At the PET-MAD-S 1.6 (machine-learned potential) level, AlGaIn2Se4 (P1, triclinic) (-1.6% biaxial strain parallel to (001)) shows an energy relative to the unstrained cell of 2.378 meV/atom and a mean in-plane stress, positive in tension of -0.875 GPa. In the lab, unstrained Co2GeMn (L21 Heusler, Fm-3m) shows a band gap of 0 eV (metallic, no gap). According to rev-vdW-DF2+SOC, Co2GeMn (Fm-3m, cubic) (uniaxially strained by +0.8% along [111]) has a computed band gap of 0.00 eV. According to HSE06+D3(BJ), Sn2PdTeS4Se (P1) has a computed smallest direct gap of 1.478 eV. According to HSE, BGaNP (Pmc21, orthorhombic) (uniaxially strained by -2.4% along [100]) has a computed smallest direct gap of 1.440 eV. At the PET-OMat-S (machine-learned potential) level, Mg4NiRh3 (R-3m, rhombohedral) shows a volume of 14.9 Å³/atom. According to GGA-PBEsol, Bi3Cd2SbSi2 (C2, monoclinic) (remark: without LO-TO splitting) has a top optical phonon of 304 cm-1. At the GGA-PBEsol level, Al4ZnGa (P4/mmm) (remark: doubtful) shows a density of states within about 0.2 eV of the Fermi level of 0.380 states/eV per atom. At the HSE06+D3 level, O (P42/mnm, tetragonal) (3 GPa) (remark: doubtful: two programs disagree under rVV10) shows a lattice constant a of 4.181 Å, a mean distance to the nearest neighbour of 1.207 Å, a shortest distance from O to its first shell of neighbours of 1.207 Å, a longest distance from O to its first shell of neighbours of 1.207 Å and a change in volume of -25.47 %. Measurements on unstrained HfO2 (phase not stated) find a thermal conductivity of 1.14 W/(m K) (298 to 698 K). At the r²SCAN level, polar orthorhombic HfO2 (Pca21, orthorhombic) (-1% biaxial strain parallel to (100)) shows a lowest optical phonon at the zone centre (negative if imaginary) of 126.7 cm⁻¹, a mean lattice thermal conductivity at 300 K of 12.94 W/(m K) and a mean lattice thermal conductivity at 300 K with a single isotope of each element of 12.99 W/(m K). When unstrained KN3 (I4/mcm) is measured, the electronic permittivity is 2.3. According to LDA, tetragonal KN3 (I4/mcm) (-3% uniaxial strain along [100]) has a mean electronic relative permittivity of 2.628 and a long-wavelength refractive index (mean over directions) of 1.621. According to HSE, CuLaS3Sn (P21/m, monoclinic) (cell parameters taken from YCuSnS3) has a computed band gap of 2.02 eV. At the PET-MAD-S 1.6+D3(BJ) (machine-learned potential) level, ordered Ga0.8Al0.2Sb (R3m, rhombohedral) (remark: without LO-TO splitting) shows a top optical phonon of 326 cm-1. At the GGA-PBEsol level, AsPZr (P4/nmm, tetragonal) shows a phonon-limited resistivity at 300 K of 42.4 μΩ cm. At the r²SCAN level, AlHf2NaO6 (R3, rhombohedral) shows a mean electron mass of 1.59 m_e. According to r2SCAN+rVV10, CuGaPd2 (P4/mmm, tetragonal) has a density of states within about 0.2 eV of the Fermi level of 0.176 states/eV per atom and a mean Fermi velocity of 6.444 10⁵ m/s. At the GGA-PBEsol level, HfIr2TiY (F222, orthorhombic) shows a volume of 20.0 Å³/atom. According to MACE-MPA-0 (machine-learned potential), Ca4FeN2NiPt2 (I4/mmm, tetragonal) (+1.6% biaxial strain parallel to (001)) has a lowest optical phonon at the zone centre (negative if imaginary) of 28.56 cm⁻¹. At the HSE level, AlAu (P6/mmm, hexagonal) shows a lowest optical phonon at the zone centre (negative if imaginary) of -68.15 cm⁻¹. According to HSE, Al3CoIr2 (P4/mmm, tetragonal) has a bulk modulus of 201 GPa. At the GGA-PBEsol level, AlB2-type B2V shows a density of states within about 0.4 eV of the Fermi level of 0.388 states/eV per atom, a Drude plasma energy (mean over directions) of 6.166 eV, a Drude plasma energy (in the basal plane) of 5.883 eV, a Drude plasma energy (along c) of 6.696 eV, a resistivity times mean free path, ρλ (mean over directions) of 7.102 10⁻¹⁶ Ω m² and a resistivity times mean free path, ρλ (in the basal plane) of 7.582 10⁻¹⁶ Ω m². At the HSE level, C5HfMo2Si2 (P3m1, trigonal) (cell parameters taken from TiMo2Si2C5) (remark: without LO-TO splitting) shows a top optical phonon of 856 cm-1. In experiments on MgGeO3 (phase not stated), the refractive index is 1.755 (at 589 nm, middle principal value). According to G0W0+BSE, MgGeO3 (C2/m) has a refractive index at 589 nm with excitons of 1.773. According to GGA-PBEsol, K2CO3 (P63/mcm) (remark: without LO-TO splitting) has a top optical phonon of 1391 cm-1. According to GGA-PBEsol, Cd3HgTe6Zn2 (P3m1, trigonal) (remark: without LO-TO splitting) has a top optical phonon of 187 cm-1.